When W<sub>3</sub>Ti<sub>2</sub>Si<sub>4</sub> (C2/m) is calculated with DFT-PBE (remark: doubtful: it includes the strain energy of another functional's geometry), the E<sub>f</sub> is -0.17 eV/atom.
When Te-I (uniaxial [11-20] strain of +1.5%) is calculated with PBE0 (remark: doubtful: the step to a band edge, which was taken from another method's bands, may not hold here), the calculated band gap is 1.01 eV. In the lab, unstrained Te (P3121) shows a band gap of 0.33 eV.
When vacancy-ordered double perovskite rubidium hexaiodopalladate(IV) (+1.5% uniaxial strain along [111]) is calculated with HSE06+D3(BJ), the calculated band gap is 0.38 eV.
When ZnHg3S4 (Cm) is calculated with DFT-PBEsol, the average Hg-site bond length (4 nearest neighbors) is 2.542 Å.
We ran DFT-PBE on MnFe2Co2Ni7 (Pmmm) (-3% biaxial strain in the (001) plane) and found that its total magnetic moment per atom is 1.33 μ_B/atom.
We ran DFT (r2SCAN) on Y2Al3BN6 (Cm) (remark: doubtful) and found that its electron effective mass is 0.54 m0.
When ordered In<sub>0.4</sub>Ga<sub>0.2</sub>Al<sub>0.4</sub>P (Cm) is calculated with MACE-MPA-0 (machine-learned potential) (remark: without LO-TO splitting), the highest optical phonon frequency at Γ is 415 cm^-1.
When Al3Ga5N8 (Pmm2) is calculated with DFT (r2SCAN), the electron effective mass is 0.23 m0.
When B1 MgS (+3.6% [001]/[110] shear strain) is calculated with DFT-PBE, the direction-averaged hole mass m<sub>h</sub> (harmonic mean) is 0.506 m0, the ΔE vs. the undeformed cell is 3.902 meV/atom and the shear stress is 1.943 GPa.
When Pb6ZnSe7 (R-3m) is calculated with DFT (r2SCAN), the calculated band gap is 0.33 eV.
When ordered InP<sub>0.5</sub>As<sub>0.5</sub> (Ima2) is calculated with DFT-PBEsol, the E<sub>f</sub> is -0.21 eV/atom.
When TiSi4C5 (I-4m2) is calculated with DFT (r2SCAN), the E<sub>f</sub> is -0.28 eV/atom.
We ran DFT-PBE on rhombohedral KNbO<sub>3</sub> (R3m) (uniaxial [0001] strain of +2%) and found that its ⟨ε<sub>⊥</sub>⟩ is -0.298 %.
When EuCo<sub>2</sub>Al<sub>9</sub> (P6/mmm) (uniaxial ε_[1-100] = +4.5%, ε<sub>⊥</sub> = 0) is calculated with MACE-MPA-0 (machine-learned potential), the ΔE vs. the undeformed cell is 13.96 meV/atom and the longitudinal stress in uniaxial tension (+) or compression (−) is 5.500 GPa.
When ScInN2 (P4/mmm) (+3.38% shear strain between [100] and [001]) is calculated with hybrid DFT (HSE06), the calculated band gap is 1.64 eV.
We ran DFT-PBEsol on TaNb<sub>2</sub>Co<sub>3</sub> (P4/mmm) (ferromagnetic (110) planes stacked antiferromagnetically) and found that its density ρ is 10.75 g cm⁻³ and its mean NN distance is 2.618 Å.